r²SCAN predicts that the lithium vanadium oxide LiVO3 in P21 has a hydrostatic piezoelectric coefficient d_h of 1.8 pC/N, a lowest principal piezoelectric d coefficient (E ∥ polar axis) of -6.3 pC/N, a maximum shear-mode piezoelectric charge coefficient of 11.9 pC/N, a maximum thickness-shear mode (TSM) coupling k² of 2.9 % and a figure of merit for sensing in a substrate-clamped film of 4.3 GV/m.

r²SCAN gives intermetallic TaW2 in I4/mmm a total magnetic moment per atom of 0.00 μ_B/atom.

r2SCAN+rVV10 gives the magnesium vanadium sulfide Mg3VS4 in Pm-3m a compression modulus of 84 GPa.

HSE predicts that GeB2As4O11 in C2 has a V/N of 15.8 Å^3/atom.

r²SCAN predicts that intermetallic Ba4IrIn in C2/c has a V/N of 39.7 Å^3/atom.

r²SCAN predicts that KNbMo2Si6N12 in P-62m has an E_form of -1.16 eV atom⁻¹.

a thermal average over PBEsol's bands (fitted to HSE06's, with spin-orbit coupling) gives the platinum sulfide PtS2 in P-3m1 (carriers: electrons) a conduction-band conductivity mass m*_σ based on HSE06 band energies of 0.373 m₀.

a model fitted to full electron-phonon transport (PBEsol, on bands fitted to HSE06's, with spin-orbit coupling) predicts that Y2TeS2 in P-3m1 (carriers: holes) has a peak directionally averaged thermoelectric power factor for holes, predicted by a model fit to full matrix elements of 2.8 μW/(cm K²).

r2SCAN, Reuss's bound at 300 K predicts that the cobalt selenide CoSe in F-43m has a bulk modulus (Reuss bound) at 300 K calculated with r²SCAN of 60.0 GPa.

AMSET without the carriers' screening of phonons (r2SCAN's bands fitted to HSE06's, with spin-orbit coupling) gives Sn3As3P in I213 (temperature: 900, bands: hse06, carriers: holes, doping: 19) a polar optical phonon scattering rate of holes in the pure crystal at 900 K of 40.4 per ps and an AMSET-predicted Seebeck coefficient α at n_h = 10¹⁹ cm⁻³ and T = 900 K of 528 uV/K.

Pollmann-Büttner model on r2SCAN+rVV10, with the ions' screening predicts that MgKHF2 in Pmma has an E_b (direct exciton, electronic + ionic screening) of 0.5499 eV and a radius of the direct exciton with lattice screening of 3.3 angstrom.

r2SCAN+rVV10 predicts that the (10-10) surface of CsFeAlH6 in P-3m1 (no spin) has a valence band maximum below the vacuum level of 3.13 eV.

r2SCAN+rVV10 gives ReAsS in Pmn21 a G of 135 GPa and a Young's modulus E of 322 GPa.

Eliashberg theory (on r2SCAN's linear response, with PBEsol's spin-orbit correction) predicts that Sn6SbAs7 in R-3 (spin-orbit: if heavy) has an isotropic Migdal–Eliashberg critical temperature of 4.8 K, an anisotropic Eliashberg T_c (r2SCAN, with any spin-orbit correction) of 4.8 K, an electron-phonon interaction constant λ of 0.81, an Allen-Dynes logarithmic average frequency ω_ln (r2SCAN, any SOC correction included) of 11.1 meV, a Sommerfeld constant from r2SCAN with any spin-orbit coupling correction included of 20.55 mJ/(mol K²) and a defect-free London length λ_L calculated with r2SCAN, including the spin-orbit correction if any of 35 nm.

HSE gives Cu2Ta4O11 in C2/c (temperature: 300) an orientation-averaged phonon thermal conductivity at 300 K excluding phonon-isotope scattering (BTE with the HSE06 hybrid functional) of 2.60 W/(m K), a relative contribution of four-phonon processes to the scattering of heat-carrying modes at 300 K, from the Boltzmann transport equation with HSE06 of 13.3 % and a phonon mean-free-path at a normalised accumulated thermal conductivity of 0.5 at 300 K (Peierls–Boltzmann equation, HSE06) of 7.7 nm.

G0W0 from r2SCAN predicts that the barium rhenium oxide Ba2Re2O9 in Pnma (start: r²SCAN) has a lowest direct E_g^QP (G0W0 from r2SCAN) of 4.75 eV and a difference between the direct and fundamental band gaps (G0W0 from r2SCAN) of 0.00 eV.

r2SCAN+rVV10 predicts that the (111) surface of lead selenide PbSe3 in P-421m has a surface energy γ of 0.40 J m⁻².

HSEsol gives the lead copper selenide Pb5Cu2Se6 in R-3m a total magnetic moment per atom of 0.00 μ_B/atom.

r²SCAN gives Mn11Ge9N20 in I-4 a highest magnetic moment on any atom of 3.79 μ_B, a saturation magnetic polarisation J_s of 0.07 T and an energy of the lowest non-ferromagnetic order relative to the ferromagnetic state of -292 meV per magnetic atom.

Boltzmann equation in PET-MAD, on a structure that the potential relaxed and DFT didn't predicts that zincblende CdTe (temperature: 300) has a relative coherence contribution to the lattice thermal conductivity at 300 K (BTE, machine-learned potential) of 2.12 %, a four-phonon scattering fraction for heat-carrying phonons at 300 K (BTE, MLIP) of 37.7 %, a phonon mean free path at which the normalized cumulative κ_L reaches 0.5 (BTE with an MLFF, T = 300 K) of 174.6 nm, a lattice thermal conductivity along the a axis at 300 K from the Boltzmann transport equation with a machine learning interatomic potential of 5.55 W/(m K), a b-axis lattice thermal conductivity at 300 K (machine-learned interatomic potential, phonon BTE) of 5.55 W/(m K) and a MLIP-based BTE lattice thermal conductivity along c at 300 K of 5.55 W/(m K). In the lab, CdTe (F-43m) shows a thermal conductivity of 7.5 W/(m K) (300 K) and a thermal conductivity of 0.06 W/(cm K), or 6 W/(m K) (300 K).

r²SCAN gives Sc2CSe in R-3m a compression modulus of 122 GPa.

r²SCAN predicts that RuPt in P4/nmm has a compression modulus of 298 GPa.

HSE06+D3 predicts that CdBiO2Cl in Pnma has a V/N of 19.9 Å^3/atom. Experiment gives CdBiO2Cl (P21/m) a volume of 18.65 Å³/atom (293 K, diffraction).

r2SCAN+rVV10 gives the (0001) surface of thallium neodymium selenide TlNdSe2 in R-3m a surface energy γ of 0.32 J m⁻².